titanium dioxide-OI; r²SCANh; static dielectric constant 30.0; vs experimental value: static permittivity = 80 (brookite, natural mineral sample)
Ba6SrBi3F8 (space group P4/mmm), wavelength: 633, thickness: 10; PBEsol; contrast of the reflectance between polarisations at 633 nm 11 points; mean absorption of a small sphere in water from 400 to 700 nm 2.7 μm² per μm³; mean absorption of a small sphere in water from 700 to 1350 nm 32.5 μm² per μm³; mean ε2 of the transitions between bands from 800 to 2500 nm 0.0
CsNaSn2Sb2 (space group P3m1, no. 156), temperature: 600, bands: hse06, carriers: electrons, doping: 19; perturbation theory (r²SCAN); electronic permittivity, as AMSET was given it 11.0
HgIn2Se2 (space group R-3m); r²SCAN+rVV10; density 6.33 g/cm³; cohesive energy 2.71 eV/atom
trinickel phosphide (space group Pnma, no. 62); r²SCAN; theoretical band gap 0.00 eV; vs experimental value: Ni3P (I-4): band gap = 0 eV (a metal, no gap)
ZnN2O2F4 (space group P2_1/c, no. 14), (0 1 1) slab; r²SCAN+rVV10; surface energy 0.28 J/m2
Y2Au6Cd (space group I4/mmm), (001) surface; r²SCAN; surface energy 0.95 J/m2
boron nitride (space group P6_3/mmc, no. 194), temperature: 300, bands: hse06, carriers: holes, doping: 19; AMSET (r²SCAN's bands fitted to HSE06's, with spin-orbit coupling); rate at which polar phonons scatter holes in the pure crystal at 300 K 1.4 per ps; Seebeck coefficient with 10¹⁹ holes per cm³ at 300 K by AMSET 547 μV/K
TaVSi4 (space group P6_422, no. 181); r²SCAN; shear modulus 154 GPa; Young's modulus 364 GPa
Be2Ge3O8 (space group Pmn21); r²SCAN; volume 8.6 Å³/atom
ZnAs6 (space group Cm, no. 8); HSE06; net magnetic moment 0.00 μB/atom
AlHSe (space group P4_2/mmc, no. 131); r²SCAN; density 3.91 g/cm³; energy above competing phases 13 meV/atom; cohesive energy 3.40 eV/atom
InAlP2 (space group P-4m2, no. 115), temperature: 300, mass of: Al, mass: 69.7; Boltzmann equation in r²SCAN+rVV10, with Al's mass set to 69.7; share of the lattice thermal conductivity that is tunnelling between modes at 300 K by the Boltzmann equation in r2SCAN, with one element's mass changed 0.15 %; share of the heat-carrying phonons' scattering that is by four-phonon collisions at 300 K by the Boltzmann equation in r2SCAN, with one element's mass changed 24.3 %; free path beyond which half of the heat is carried at 300 K by the Boltzmann equation in r2SCAN, with one element's mass changed 449.3 nm; lattice thermal conductivity along a at 300 K by the Boltzmann equation in r2SCAN, with one element's mass changed 63.03 W/(m K); lattice thermal conductivity along b at 300 K by the Boltzmann equation in r2SCAN, with one element's mass changed 63.03 W/(m K); lattice thermal conductivity along c at 300 K by the Boltzmann equation in r2SCAN, with one element's mass changed 49.26 W/(m K)
Dy4MgRu (space group F-43m, no. 216); r²SCAN; width of the hyperbolic range of photon energy 0.00 eV; chroma C* 3; lightness L* 80; redness a* -3; yellowness b* -1; least plasma energy over polarisations 1.06 eV
lanthanum niobate (space group P2_1/c, no. 14); HSE06; theoretical band gap 4.79 eV; vs experimental value: LaNbO4 (C2/c): optical gap = 4.35 eV (from a fit that allows for excitons, at an unstated temperature, by diffuse reflectance, on a powder)
HfTa3O6 (space group R-3, no. 148); r²SCAN; net magnetic moment 0.00 μB/atom
Sc2CoNi (space group Fm-3m, no. 225), (1 1 0) slab; r²SCAN+rVV10; work function 3.97 eV
Li3Zr3TiNi4In3Pb (space group R3m, no. 160), temperature: 300, bands: hse06, carriers: electrons, doping: 19; derived from AMSET without the carriers' screening of phonons (r²SCAN's bands fitted to HSE06's, with spin-orbit coupling), and from the phonons' Boltzmann equation (r²SCAN); peak figure of merit with electrons at 300 K for the calculated lattice 0.19
TiWC2 (space group P63/mmc); r²SCAN; volume 10.1 Å³/atom
Sr6NiIn2 (space group P-62m, no. 189); r²SCAN; volume 37.3 Å³/atom
V6GaSi (space group Pm-3, no. 200); PBEsol; shear modulus 46 GPa; Young's modulus 127 GPa
Sr2CeO4 (space group Pnma), (100) surface; r²SCAN; surface energy 0.61 J/m2
KInP (space group C2/m, no. 12), bands: hse06, direction: fastest, kelvin: 300, field: 100, length: 50, screening: 0.078; ensemble Monte Carlo (on r²SCAN's valleys corrected by HSE06, with an input set by hand) (remark: with an input chosen by hand, with couplings borrowed from higher states); electron mobility along the field by Monte Carlo 160 cm²/(V s)
LaBi2 (space group C2/m, no. 12); anisotropic Eliashberg theory in PBEsol, with spin-orbit coupling; superconducting temperature by anisotropic Eliashberg theory, with spin-orbit coupling 0.2 K
BaCu2As4 (space group I4/mmm, no. 139); r²SCAN+rVV10; volume 22.3 Å³/atom
Ba6Ni5O15 (space group R32, no. 155), temperature: 300; r²SCAN+U (remark: without scattering by spins); lattice thermal conductivity in its best direction at 300 K by the Boltzmann equation in r2SCAN+U 2.56 W/(m K); mean lattice thermal conductivity with one isotope of each element at 300 K by the Boltzmann equation in r2SCAN+U 2.13 W/(m K); lattice thermal conductivity along a at 300 K by the Boltzmann equation in r2SCAN+U 1.90 W/(m K); lattice thermal conductivity along b at 300 K by the Boltzmann equation in r2SCAN+U 1.90 W/(m K); lattice thermal conductivity along c at 300 K by the Boltzmann equation in r2SCAN+U 2.56 W/(m K)
Ca3Pd (space group Pnma, no. 62), (0 1 0) slab; r²SCAN; work function 2.68 eV
PbMnSBr2 (space group Cmcm, no. 63); r²SCAN+U+rVV10; density 5.82 g/cm³; energy above competing phases 13 meV/atom
Lu4SiAsSe2 (space group P2/m, no. 10), spin-orbit: if heavy; the Boltzmann equation for a metal (on r²SCAN's electron-phonon coupling, with PBEsol's spin-orbit correction); phonon-limited resistivity at 300 K in r2SCAN, with any correction for spin-orbit coupling 17.28 μΩ cm; phonon-limited resistivity at 300 K along the best direction in r2SCAN, with any correction for spin-orbit coupling 16.78 μΩ cm; ratio of the highest to the lowest resistivity by direction in r2SCAN, with any correction for spin-orbit coupling 1.08; mean free path of electrons at 300 K in r2SCAN, with any correction for spin-orbit coupling 14.7 nm; Drude lifetime of the electrons at 300 K 17.6 fs; resistivity at 300 K of a square wire 8 nm wide in r2SCAN, with any correction for spin-orbit coupling 49.0 μΩ cm
Ag3Au3In (space group Cm, no. 8); r²SCAN; phonon-limited resistivity at 300 K 6.2 μΩ cm
PbThTeO6 (space group P2_12_12_1, no. 19); PBEsol; formation energy -2.02 eV/atom
Ta6Si2O9N2 (space group P-3m1, no. 164); r²SCAN; formation energy -2.32 eV/atom